Task: estimate the GGA-PBEsol result for the (101) surface of Sr2Pd [I4/mcm] (12.7 Å film).
Answer: calculated band gap 0.00 eV

Q: What does GGA-PBEsol give for the Co_Ni defect (next to 4 Fe, 4 Mn and 4 Ni) in Fe3 Mn2 Ni3 [P4mm] (1 in 12) (remark: doubtful)?
A: The lattice constant a is 3.478 Å, the lattice constant c is 6.988 Å, the mean distance from the doped site to its 12 nearest neighbours is 2.462 Å and the change in volume per atom is -0.316 %.

Task: estimate the MACE-MPA-0+D3(BJ) (machine-learned potential) result for GeO2 [Cc].
Answer: volume 16.4 Å³/atom
Measurements on GeO2 (P42/mnm) find a volume of 9.26 Å³/atom (diffraction).

Task: estimate the Stillinger-Weber (force field) result for Cd3HgS3Se [Cm].
Answer: shear modulus (Hill average) 34.29 GPa, Young's modulus (Hill average) 86.48 GPa, Poisson's ratio (Hill average) 0.261, longitudinal speed of sound in a polycrystal 4.282 km/s, transverse speed of sound in a polycrystal 2.436 km/s and elastic Debye temperature 273.5 K

Q: What does r²SCAN give for Br5 Cl1 Cs2 Ir1 [I4mm]?
A: The lattice constant a is 7.463 Å, the lattice constant c is 10.91 Å, the density is 4.880 g/cm³, the mean distance to the nearest neighbour is 2.738 Å and the mean distance from Cs to its 12 nearest neighbours is 3.780 Å.

Q: What does MS1 give for the (11-20) surface of HfWN [P3m1] (7.8 Å film) (remark: doubtful: it includes the strain energy of another functional's geometry)?
A: The surface energy is 2.41 J/m2.

Task: estimate the DD-r2SCANH result for a vanadium-for-tellurium substitution (site 1 of 2) in Ag1 O8 Te2 Y1 [I-4] (1 in 8) (remark: doubtful: the run may have ended in a false, metastable or unconverged electronic or spin state).
Answer: calculated widest gap near the Fermi level 2.341 eV, calculated gap between filled and empty levels 0.000 eV and largest spin moment on one atom 0.265 μB

Q: What does GGA-PBEsol give for S2 Sb1 Te3 Y6 [C2/m]?
A: The lowest optical phonon at the zone centre (negative if imaginary) is 62.52 cm⁻¹.

Task: estimate the GGA-PBEsol result for the (11-20) surface of TaWMo2P4 [P3m1] (4.8 Å film).
Answer: work function 4.59 eV

Task: estimate the r²SCAN result for the Nb_V defect in Mg1 O4 V2 [I4_1/amd] (1 in 8) (remark: doubtful: the reference from which the result counts may be unsound).
Answer: substitution energy 0.03 eV

Q: What does HSE06+D3(BJ) give for Bi2 Mg1 Te4 [R-3m]?
A: The calculated widest gap near the Fermi level is 1.177 eV and the calculated gap between filled and empty levels is 1.177 eV.

Task: estimate the GGA-PBEsol result for a (100) slab of Ag1 Bi1 F2 S1 [Cmcm] (5.7 Å film).
Answer: calculated smallest direct gap 2.353 eV

Q: What does GGA-PBEsol give for a (100) slab of Al4 Np1 [Imma] (4.4 Å film) (remark: not the ground state; doubtful)?
A: The net magnetic moment is 0.94 μB/atom.

Q: What does r²SCAN give for Sr2NiGe2 [C2/m]?
A: The lattice constant a is 11.72 Å, the lattice constant b is 4.340 Å, the lattice constant c is 10.83 Å, the density is 5.212 g/cm³, the mean distance to the nearest neighbour is 2.729 Å and the β of the conventional cell is 118.7 °.

Q: What does v2-sregTM give for CrTaC2 [P4/mmm]?
A: The net magnetic moment is 0.58 μB/atom.

Task: estimate the r²SCAN result for a (001) slab of Br2 Yb1 [Pbcn] (10.8 Å film).
Answer: ionization energy 3.49 eV

Task: estimate the HSE result for As5 Bi1 Y6 [C2/m] (remark: doubtful: it includes the strain energy of another functional's geometry).
Answer: formation energy -1.68 eV/atom

Q: What does GGA-PBEsol give for the H_i^{0} defect in Ga9 Mg2 Zn1 [P4/mmm] (24-atom cell)?
A: The density of states within about 0.4 eV of the Fermi level is 0.337 states/eV per atom.

Q: What does MS1 give for Cl6 Fe1 Fr2 Na1 [Fm-3m]?
A: The largest spin moment on one atom is 4.039 μB.

Q: What does HSE give for a thin (10-10)-oriented layer of Co3 Fe1 Sc2 (about 8 Å thick (on the ordered crystal's own axes), with Nb for the outermost Sc)?
A: The density of states within about 0.2 eV of the Fermi level is 0.374 states/eV per atom, the spin polarisation near the Fermi level is 25.45 % and the largest spin moment on one atom is 3.001 μB.

Q: What does GGA-PBEsol give for a (100) slab of Ga1 Rh3 [Pmmn] (6.6 Å film)?
A: The work function is 4.94 eV.

Task: estimate the GGA-PBEsol result for NaLiRu2O4 [Fdd2].
Answer: volume 9.2 Å³/atom

Task: estimate the r²SCAN result for Ag2Al2TeSe3 [Fmm2].
Answer: mean electron effective mass 0.15 m_e

Q: What does r²SCAN give for the Va_Cr^{0} defect in Cr4 Ta1 W1 [F-43m] (24-atom cell, from the pure elements)?
A: The formation energy is 2.07 eV.